At the HSE06 level, Sr2MgP2 (P21/c) shows a computed lowest direct bandgap of 2.23 eV.
At the r2SCANh level, 4H-zinc sulphide (P63mc, #186) shows a magnetic moment of 0.00 μB per atom.
At the HSE06 level, Lu2WO6 (Aea2, #41) shows a V/N of 12.7 Å^3/atom. Measurements on Lu2WO6 (P2/c) find a volume of 11.96 Å³/atom (300 K, diffraction).
At the HSE06 level, RbCuS (P63/mmc, #194) shows a computed energy band gap of 1.49 eV.
According to r²SCAN, RbSnF3 (R3m, #160) has a computed energy band gap of 3.97 eV.
According to rev-vdW-DF2, 1T-tantalum diselenide has a heat of formation of -0.80 eV/atom.
At the PBE level, Cs5HoTe4 (I41/amd, #141) shows a heat of formation of -0.99 eV/atom.
According to HSE06, barium selenate (Pnma, #62) has a computed lowest direct bandgap of 6.32 eV, a density of 4.81 g cm⁻³ and a ΔE vs. competing phases of -139 meV atom⁻¹.
According to r2SCAN+U, K6Co4O11 (C2/m) has a modulus of rigidity (G) of 18 GPa and a Young's modulus of 46 GPa.
At the r²SCAN level, gallium niobate (P-421m, #113) shows a ΔE vs. competing phases of 45 meV atom⁻¹.
According to r2SCAN+U, Na2CrReO6 (C2/m, #12) has a largest local moment of 2.25 μ_B, a μ_0M of 0.00 T and an energy change from FM to the most stable non-FM ordering of -75.7 meV per magnetic atom.
According to r2SCAN+U, ZnCr2F12 (R-3) (remark: the magnetic order is undecided) has a largest local moment of 0.85 μ_B, a μ_0M of 0.12 T and an energy change from FM to the most stable non-FM ordering of 0.0 meV per magnetic atom.